Q: What does PBE+D3(BJ) give for a sheet of In2NCl (Pmn21) (1 layer)?
A: The ΔHf is -0.1 eV/atom.

Task: estimate the PET-OMAD-S+D3(BJ) (machine-learned potential) result for GaYIn₂Sc₄N₈ (Immm).
Answer: ΔHf -1.3 eV/atom

Task: estimate the SevenNet-l3i5+D3(BJ) (machine-learned potential) result for a sheet of In2GaSe2S (Cm) (1 layer).
Answer: ΔHf -0.5 eV/atom

Task: estimate the LDA result for ZrSiC₂ (R3m) (remark: doubtful: it includes the strain energy of another functional's geometry).
Answer: ΔHf 0.0 eV/atom

Task: estimate the PET-MAD-S 1.6 (machine-learned potential) result for Nb₄ZrHf₃N₈ (P-6m2).
Answer: ΔHf -1.7 eV/atom

Task: estimate the PBE result for MoRb₄Se₂S₂ (Cmm2).
Answer: ΔHf -0.8 eV/atom

Task: estimate the r²SCAN+D3(BJ) result for a sheet of InGa5Te6 (Cm) (1 layer).
Answer: ΔHf -0.4 eV/atom

Task: estimate the r2SCAN result for ScLuY₂O₆ (R3).
Answer: ΔHf -3.8 eV/atom

Task: estimate the SevenNet-l3i5 (machine-learned potential) result for Nb6Fe7 (R-3m).
Answer: ΔHf -0.2 eV/atom

Task: estimate the LDA result for B2 YMg (Pm-3m).
Answer: ΔHf -0.1 eV/atom
As measured, it has a formation enthalpy of -25.2 kJ/mol (powder).

Task: estimate the SevenNet-0 (machine-learned potential) result for Hf₂CN (P-3m1).
Answer: ΔHf -1.3 eV/atom

Q: What does PBE give for Cu₂Rh (I4/mmm)?
A: The ΔHf is 0.1 eV/atom.

Q: What does PET-OMAD-S+D3(BJ) (machine-learned potential) give for Ga₄Te₂SeS (Pm)?
A: The ΔHf is -0.4 eV/atom.

Q: What does PET-OMat-S (machine-learned potential) give for Sn₂GeSi₃N₈ (Pm)?
A: The ΔHf is -0.4 eV/atom.

Task: estimate the PBEsol result for InScN₂ (P4/mmm).
Answer: ΔHf -0.9 eV/atom

Task: estimate the MACE-MPA-0 (machine-learned potential) result for W₃SiGe₅ (Fmm2).
Answer: ΔHf 0.0 eV/atom

Task: estimate the PET-OMat-S (machine-learned potential) result for AlGa₂NAs₂ (Imm2).
Answer: ΔHf -0.3 eV/atom

Q: What does LDA give for Mg₂CdO₃ (R3) (remark: doubtful: it includes the strain energy of another functional's geometry)?
A: The ΔHf is -2.3 eV/atom.

Q: What does revTPSS give for TaVC₂ (P-6) (remark: doubtful: it includes the strain energy of another functional's geometry)?
A: The ΔHf is -0.1 eV/atom.

Task: estimate the PBEsol result for SnPb3Se4 (Pm-3m).
Answer: ΔHf -0.5 eV/atom

Task: estimate the LDA result for Al₅Co₂ (C2/m).
Answer: ΔHf -0.4 eV/atom
Experimentally, Al5Co2 (hexagonal, P63/mmc) has a formation enthalpy of -70 kcal/mol, or -0.434 eV/atom.

Q: What does PBE give for a 2D sheet of WMo₃S₄Te₄?
A: The ΔHf is -0.5 eV/atom.

Q: What does rSCAN give for Mg3As2 (Pn-3m)?
A: The ΔHf is -0.6 eV/atom.
In the lab, Mg3As2 (cubic, Ia-3) shows a formation enthalpy of -421 kJ/mol, or -0.873 eV/atom.

Q: What does PBEsol give for MoHfN₂O₂ (C2/m)?
A: The ΔHf is -1.7 eV/atom.